Calculated properties

When Co2PtNi (Cmmm) is calculated with DFT-PBE, the net magnetization is 1.14 μB/atom.
We ran PBE+U on orthorhombic SrCdCr4O8 (Immm) and found that its net magnetization is 0.86 μB/atom.
We ran PBE+U on triclinic Sr5V2Mn3O15 (P1) and found that its net magnetization is 0.04 μB/atom.
We ran PBEsol+U on NaFeO2 (C2/m) (-1% biaxial strain in the (001) plane) and found that its net magnetization is 0.00 μB/atom. Measurements on unstrained NaFeO2 (R-3m) find a saturation moment per atom of 1.25 μB (in a saturating field, pulsed-field magnetization to 25 T).